Calculated properties

Formula	Space group	System	Method	Remark	Result	lab value
Ti3Ta	Imm2	(100) surface, 7.0 Å film	r2SCAN+D3(BJ)-ATM+SOC	doubtful: it includes the strain energy of another functional's geometry	E$_{surf}$ 2.5 J/m^2	-
Mg3Y2Si3N8	Pm	neutral Y interstitial, 32-atom cell	HSE06 hybrid DFT	-	theoretical energy of the lowest unoccupied state relative to the highest occupied state 1.008 eV; total magnetic moment per cell 1 Bohr magnetons; maximum local spin moment 0.095 Bohr magnetons	-
Rb2CrF5	P4/mmm	neutral F vacancy (5-fold site), 32-atom cell, from the pure elements	WC	doubtful: it includes the strain energy of another functional's geometry	energy of formation 5.1 eV	-
Ta$_2$NbP$_3$	-	(10$\bar{1}$0)-oriented film, ~10 Å slab cut parallel to {11-20} of the hexagonal parent structure, with Mo occupying the outermost Ta sites	r2SCAN meta-GGA	-	workfunction 4.2 eV	-
Nb4Pd4Si3Ge	Pm	-	PET-OMat-S (machine-learned potential)	-	polycrystalline shear modulus in the Voigt-Reuss-Hill approximation 78.77 GPa; polycrystalline Young's modulus (Hill) 207.1 GPa; largest normal-mode wavenumber at the simulation cell's Brillouin-zone center 372.5 cm-1; ΔH$_{mix}$ relative to NbPdSi (Pnma) and NbPdGe (Pnma) 0.234 meV per atom; Poisson's ratio from the Hill-averaged bulk and shear moduli 0.314; longitudinal sound speed in the polycrystalline material 5.849 km s⁻¹	-
InGaSTe	R3m	freestanding sheet, number of layers: 2	r2SCAN+D3(BJ)-ATM+SOC	doubtful	valence band maximum below the vacuum level 6.0 eV	-
ScZrIn	-	(100)-oriented film, approx. thickness 8 Å, Pb instead of the outermost In	DFT (PBEsol)	doubtful	density of states N(E) averaged over approximately E$_F$ ± 0.2 eV 1.136 states/eV per atom	-
MnCuPt8Pd6	Cmmm	-	PBEsol+DMFT	-	maximum PM-phase persistent d-shell moment 3.752 Bohr magnetons; maximum equal-time d-shell moment 3.868 Bohr magnetons	-
Cu2SiSe3	Cmc21	-	r2SCAN meta-GGA	-	formation energy -0.3 eV per atom	-
Ti$_3$NSe	Cmcm	(110)-oriented surface, 6.1 Å thick	r2SCAN meta-GGA	-	E$_{surf}$ 1.7 J/m^2	-
Cs$_5$H$_4$Br	C2/m	(010)-oriented surface, 9.1 Å thick	r2SCAN meta-GGA	-	theoretical band gap E$_g$ 2.9 eV	-
Zr2Nb2WC5	Cm	-	HSE12	-	density of states N(E) averaged over approximately E$_F$ ± 0.4 eV 0.212 states/eV per atom	-
LaSc$_2$O$_4$	I4$_1$/amd	Mo replacing Sc, substitution level 1/8	r2SCAN meta-GGA	-	density of states N(E) averaged over approximately E$_F$ ± 0.4 eV 0.082 states/eV per atom; spin polarization P close to the Fermi level -67.48 %; total magnetic moment per cell 1 Bohr magnetons	-
Ca$_5$YAg$_3$	Amm2	-	DFT-LDA	-	density of states N(E) averaged over approximately E$_F$ ± 0.4 eV 0.932 states/eV per atom	-
rhombohedral CrCl$_3$	-	freestanding sheet, number of layers: 2	r2SCAN+rVV10	-	electron affinity 4.9 eV	-
ScIn2Al2N5	Cm	neutral In-on-Al antisite (site 2 of 2), 30-atom cell, from the pure elements	r2SCAN meta-GGA	-	energy of formation 2.9 eV	-
FrRuF6	R-3m	-	HLE17	-	net spin moment 0.4 μB per atom	-
MgZr$_3$N	Pmmm	O replacing N, substitution level 1/6	r2SCAN meta-GGA	-	lattice constant a 3.333 Å; cell parameter along the b axis 4.424 Å; c-axis lattice parameter 6.472 Å; mean dopant-site bond length (CN = 6) 2.257 Å; relative variation of the volume per atom -0.220 %	-
LaNi$_2$GeN	Cmcm	-	HSE06 hybrid DFT	-	theoretical band gap E$_g$ 0.0 eV	-
Pd$_4$Si	-	(101)-oriented film, approx. thickness 9 Å, Ag instead of the outermost Pd	HSE06 hybrid DFT	-	theoretical band gap E$_g$ 0.0 eV	-
scheelite SrWO$_4$	-	Hf replacing W, 25% Hf-doped	evGW@r2SCAN	doubtful: the cells may differ in a second way, such as a distortion that only some of them made, so their differences needn't come from the stated change	theoretical largest eigenvalue gap in the neighborhood of the Fermi level 3.571 eV; theoretical energy of the lowest unoccupied state relative to the highest occupied state 2.486 eV	-
SrPd$_2$In	R$\bar{3}$m	-	r2SCAN+SOC	-	formation energy -0.7 eV per atom	-
Rb$_4$NaAgLi$_2$Te$_4$	I$\bar{4}$2m	-	PET-MAD-S 1.6 (machine-learned potential)	-	formation energy -1.1 eV per atom	-
Zr$_2$Ru$_3$NiSi$_2$Ge	Amm2	-	PET-OMat-S (machine-learned potential)	-	volume 15 A^3/atom	-
BaSr$_3$Au$_4$Sn$_2$	C2	-	r2SCAN meta-GGA	-	D$_{calc}$ 8.377 g/cm^3; average nearest-neighbor distance ⟨d$_{NN}$⟩ 3.023 Å; lattice constant a 8.000 Å; cell parameter along the b axis 9.260 Å; c-axis lattice parameter 8.004 Å; conventional unit cell angle β 107.6 degrees	-
B$_3$N$_2$As	P3m1	neutral B-on-As antisite defect (site 2 of 2), pure-element reservoirs, 48-atom supercell	DFT (PBEsol)	doubtful	energy of formation -3.4 eV	-
CaYPd$_5$Si$_2$	P4/mmm	neutral Pd vacancy (12-fold site), 36-site supercell	HSE06 hybrid DFT	-	density of states N(E) averaged over approximately E$_F$ ± 0.4 eV 0.377 states/eV per atom	-
MnGa2O4	C2/m	(110) surface, 11.5 Å film	HSE06 hybrid DFT	not the ground state	theoretical band gap E$_g$ 2.3 eV	-
Ga$_2$SeTe$_2$	Cc	Cl replacing Se, substitution level 1/6	DFT (PBEsol)	-	theoretical largest eigenvalue gap in the neighborhood of the Fermi level 0.444 eV; theoretical energy of the lowest unoccupied state relative to the highest occupied state 0.000 eV	undoped Ga2SeTe2 (defect zincblende, vacancies without long-range order, F-43m): band gap 1.27 eV (optical transmission and reflectance)
BaIn$_2$O$_4$	Fd$\bar{3}$m	-	MS-B86bl	doubtful	harmonic average of the effective mass of holes over crystal directions 2.833 m₀	-
Sc$_6$SiS$_5$	C2/m	-	r2SCAN meta-GGA	-	min. internuclear distance 2.585 Å	-
Ca$_4$Ag$_2$InGa	R$\bar{3}$m	Hg replacing Ga, substitution level 1/4	DFT (PBEsol)	-	energy of substitution -0.4 eV	-